{"formula": "ordered In0.75Ga0.25Se0.25S0.75", "sg": "#6", "case": "neutral vacant In site (VIn) (next to 1 In, 2 S and 1 Se), 32-site supercell", "xc": "DFT (LDA)", "remark": "doubtful", "calculated largest eigenvalue gap in the neighborhood of the Fermi level [eV]": 0.817}
{"formula": "Y2CI2", "sg": "R-3m", "xc": "rVV10", "formation energy from the elements [eV/atom]": -1.24}
{"formula": "Sr2OPo", "sg": "P4/nmm", "case": "(100) surface, 9.6 Å film", "xc": "hybrid DFT (HSE06)", "surface energy γ [J m-2]": 0.59}
{"formula": "orthorhombic indium monosulfide", "sg": "#58", "case": "In-site Rh (RhIn), doped with 6.25% rhodium", "xc": "hybrid DFT (HSE06)", "remark": "doubtful: it relaxed to a cell whose proportions differ from the given one's by over 8%", "calculated largest eigenvalue gap in the neighborhood of the Fermi level [eV]": 1.809, "calculated energy gap between occupied and unoccupied states [eV]": 1.809, "measured": "undoped InS (Pnnm): band gap 1.9 eV (single crystal, 300 K, optical measurements)"}
{"formula": "Fe3Pd5", "sg": "#123", "case": "Fe-site Cu (CuFe) (site 1 of 2), doped with 8.33% copper", "xc": "DFT (PBEsol)", "lattice parameter along the a axis [Å]": 2.701, "c [Å]": 14.87, "average nearest-neighbor distance at the 12-coordinate dopant site [Å]": 2.634, "relative variation of the volume per atom [%]": -0.107}
{"formula": "IrLaZn(11-20) surface", "sg": "#187", "case": "10.8 Å thick film", "xc": "HSEsol", "remark": "doubtful: it includes the strain energy of another functional's geometry", "surface energy γ [J m-2]": 1.22}
{"formula": "In2Pt3", "sg": "#194", "case": "In-site Hf (HfIn) (site 2 of 3), sublattice concentration 1/16", "xc": "DFT (r2SCAN)", "lattice parameter along the a axis [Å]": 5.610, "c [Å]": 13.88, "average nearest-neighbor distance at the 6-coordinate dopant site [Å]": 2.714, "relative variation of the volume per atom [%]": 0.236}
{"formula": "Ba2Nb5O9", "sg": "P4/mmm", "case": "Cd substituting for Nb (5-fold site), 1 in 10", "xc": "DFT (PBEsol)", "electronic density of states near the Fermi level (within about 0.4 eV) [states/eV per atom]": 0.189}
{"formula": "AgAu3", "sg": "#65", "case": "neutral vacant Au site (VAu) (next to 4 Ag and 8 Au), 32-atom host supercell, Au-rich regime", "xc": "r2SCAN+SOC", "remark": "doubtful: it includes the strain energy of another functional's geometry", "formation energy [eV]": 0.72}
{"formula": "AgAuIn4", "sg": "#123", "case": "neutral vacant Au site (VAu), 24-atom host supercell, chemical potentials taken from the elemental phases", "xc": "rev-vdW-DF2", "remark": "doubtful: it includes the strain energy of another functional's geometry", "formation energy [eV]": 0.90}
{"formula": "Pt4Rh(10-11) surface", "sg": "#166", "case": "7.1 Å thick film", "xc": "DFT (r2SCAN)", "work function [eV]": 5.58}
{"formula": "Sn5Ge7", "sg": "P2", "case": "neutral Ge vacancy (site 1 of 4), 24-atom cell", "xc": "MS0", "electronic density of states near the Fermi level (within about 0.4 eV) [states/eV per atom]": 0.262}